{"compound": "CaO", "system": "(001) biaxial strain, ε∥ = +3%, ε⊥ = 0", "method": "PBEsol", "calculated minimum direct band gap [eV]": 3.908, "lab value": "unstrained CaO (NaCl structure, Fm-3m): smallest direct gap = 6.88 eV (2 K, at X)"}
{"compound": "Cd2ZnS3", "space_group": "C2", "system": "-1% biaxial strain in the (001) plane", "method": "HSE06@PBE", "calculated minimum direct band gap [eV]": 2.369}
{"compound": "WMoSe₄", "system": "sheet", "method": "HSEsol", "remark": "doubtful: the step to a band edge, which was taken from another method's bands, may not hold here", "calculated minimum direct band gap [eV]": 0.463}
{"compound": "rhombohedral Ge₅SiN₈", "space_group": "#166", "system": "(0001) in-plane biaxial strain of +3%", "method": "HSE06@PBE", "calculated minimum direct band gap [eV]": 2.843}
{"compound": "hexagonal W₃MoSe₈", "space_group": "#187", "method": "HSE06@PBE", "calculated minimum direct band gap [eV]": 1.900}
{"compound": "trigonal SnSi₅C₆", "space_group": "#156", "system": "-1.5% strain applied along the [0001] axis", "method": "PBEsol", "calculated minimum direct band gap [eV]": 2.295}
{"compound": "monoclinic HfPtS₄", "space_group": "#12", "method": "HSE06", "calculated minimum direct band gap [eV]": 1.769}
{"compound": "CuAlTe2", "space_group": "I-42d", "method": "GLLB-SC", "calculated minimum direct band gap [eV]": 2.472, "lab value": "band gap = 2.18 eV (single crystal, 80 K, absorption edge from transmission and reflection)"}
{"compound": "monoclinic Mg₃Zn₄O₇", "space_group": "#8", "system": "Cm ordering, 48% unlike pairs", "method": "PBE0@PBE", "calculated minimum direct band gap [eV]": 4.129}
{"compound": "InTe", "space_group": "P-6m2", "system": "-1.5% biaxial strain in the (0001) plane", "method": "PBE0", "calculated minimum direct band gap [eV]": 1.774, "lab value": "unstrained InTe (I4/mcm): band gap = 0.22 eV (polycrystal, optical absorption)"}
{"compound": "monoclinic Bi₄Ti₃O₁₂", "space_group": "#12", "system": "(001) biaxial strain, ε∥ = +1.6%, ε⊥ = 0", "method": "PBE", "calculated minimum direct band gap [eV]": 2.407}
{"compound": "Na2Se", "space_group": "P63/mmc", "system": "at 0.5 GPa", "method": "PBE0+D4", "calculated minimum direct band gap [eV]": 2.633}
{"compound": "hexagonal HfSiC₂", "space_group": "#186", "method": "PBEsol", "calculated minimum direct band gap [eV]": 1.020}
{"compound": "CdZnTe2", "space_group": "P3m1", "system": "+1% biaxial strain in the (0001) plane, other dimensions held", "method": "PBE", "calculated minimum direct band gap [eV]": 0.622}
{"compound": "As", "system": "sheet, uniaxially strained in-plane by +2%, normal to a shortest lattice vector", "method": "HSE06", "calculated minimum direct band gap [eV]": 0.928}
{"compound": "tetragonal ZrSiO₄", "space_group": "#141", "system": "(100) in-plane biaxial strain of +1.5%", "method": "HSE06@PBE", "calculated minimum direct band gap [eV]": 7.058}
{"compound": "MoSeTe", "space_group": "P-6m2", "method": "HSE06@PBE", "calculated minimum direct band gap [eV]": 1.071}
{"compound": "double perovskite Cs2NaScCl6", "space_group": "Fm-3m", "method": "WC", "calculated minimum direct band gap [eV]": 3.970}
{"compound": "KNbO3", "space_group": "Amm2", "system": "-2% uniaxial strain along [100]", "method": "HSE06@PBE", "calculated minimum direct band gap [eV]": 5.184}
{"compound": "tetragonal Pb₂BiTaO₆", "space_group": "#87", "method": "HSE06@PBE", "calculated minimum direct band gap [eV]": 2.954}
{"compound": "trigonal SnO₂", "space_group": "#154", "method": "HSE06", "calculated minimum direct band gap [eV]": 3.414, "lab value": "SnO2 (P42/mnm): optical gap = 3.63 eV (powder, diffuse reflectance)"}
{"compound": "MgSn5O6", "system": "sheet", "method": "PBE", "calculated minimum direct band gap [eV]": 2.816}
{"compound": "orthorhombic GeSi₃O₈", "space_group": "#71", "system": "(001) in-plane biaxial strain of -1.5%", "method": "LDA", "calculated minimum direct band gap [eV]": 4.062}
{"compound": "orthorhombic InAlAsSb", "space_group": "#25", "method": "GW (G₀W₀@PBE)", "calculated minimum direct band gap [eV]": 0.616}